First-principles data

According to GGA-PBEsol, a neutral La-site vacancy (V_La) in Zn5Co2La [Immm] (32-atom supercell) has a density of states within about 0.4 eV of the Fermi level of 0.657 states/eV per atom.

At the GGA-PBEsol level, BiAgCs2Cl6 [I4/m] shows a volume of 30.4 Å³/atom. In the lab, BiAgCs2Cl6 (Fm-3m) shows a volume of 31.43 Å³/atom (293 K, diffraction).

According to PBEsol+DMFT, Mo2TaVO10 [P4mm] has a largest lasting moment of a d shell in the paramagnet of 0.737 μB and a largest instantaneous moment of a d shell of 1.611 μB.

According to PET-OMat-S (machine-learned potential), AlZn3Ag3 [P63/m] has a volume of 16.1 Å³/atom.

According to MACE-MPA-0 (machine-learned potential), Au4Pt2Ca [I4/mmm] has a volume of 19.2 Å³/atom.

According to WC, B substituting for Si (B_Si) in Li2SiO3 [Cmc21] (1 out of 6) has a net spin moment of the cell of 1 μB and a largest spin moment on one atom of 0.273 μB.

According to r2SCAN-L, Al5AsSe4 [Immm] has a density of states within about 0.4 eV of the Fermi level of 0.336 states/eV per atom.

At the HSE level, RuBe2 [P63/mmc] shows a computed band gap of 0.00 eV. Experimentally, RuBe2 (phase not stated) has a band gap of 0 eV (a metal, no gap).